| Crystal | Symmetry | Method | Shear modulus [GPa] | Young modulus [GPa] | Transverse contraction ratio | Theoretical density [g/cm³] | Hydrostatic bulk modulus [GPa] | Universal elastic anisotropy (A_U) | experiment |
|---|---|---|---|---|---|---|---|---|---|
| Rh6Pt | C2/m | DFT (r2SCAN) | 153 | 388 | 0.27 | 13.8 | 282 | 0.25 | - |
| tetragonal NiO6RhTa | P4_2nm | r2SCAN+U | 92.5 | 241 | 0.30 | 7.50 | 203 | 1.5 | - |
| rhombohedral LaTi2Zn9 | R-3m | DFT (r2SCAN) | 61.6 | 153 | 0.24 | 7.02 | 97.0 | 0.03 | - |
| tetragonal GeMg2Ru2 | P4/mbm | DFT (r2SCAN) | 50.0 | 132 | 0.32 | 6.46 | 115 | 0.53 | - |
| SrGaH5 | Pnma | DFT (r2SCAN) | 16.6 | 41.3 | 0.25 | 3.06 | 26.7 | 0.28 | - |
| K3SbSe3 | P213 | r2SCAN+rVV10 | 9.6 | 24.2 | 0.26 | 3.45 | 16.8 | 0.08 | - |
| La2Mg4RhIr | Amm2 | DFT (r2SCAN) | 19.0 | 51.8 | 0.36 | 6.06 | 61.7 | 5.4 | - |
| triclinic F2Mn3O4 | P-1 | r2SCAN+U | 74.9 | 197 | 0.31 | 4.76 | 172 | 1.3 | - |
| Fe2MnSn | I4mm | DFT (r2SCAN) | 47.7 | 125 | 0.31 | 8.09 | 112 | 0.86 | - |
| gamma-In2S3 | - | r2SCAN+rVV10 | 21.2 | 54.2 | 0.28 | 4.78 | 33.3 | 3.0 | density = 4.8 g/cm³ (γ, layered, stabilised with Sb); In2S3 (I41/amd): bulk modulus = 63 GPa (powder, high-pressure X-ray diffraction) |
| tetragonal Ni2PtZr | P4/mmm | DFT (r2SCAN) | 89.7 | 235 | 0.31 | 11.9 | 203 | 0.14 | - |
| monoclinic Mn2O3 | C2/c | r2SCAN+U | 75.4 | 196 | 0.30 | 5.05 | 156 | 0.42 | Mn2O3 (bixbyite, Tl2O3 type, Ia-3): density = 5.032 g/cm³ (298 K, X-ray density); Mn2O3 (phase not stated): bulk modulus = 169.1 GPa |